1. ThNF (R$\bar{3}$m, no. 166): TASK computed bandgap 3.16 eV; vs observed: band gap 3.0 eV (approximate experimental value)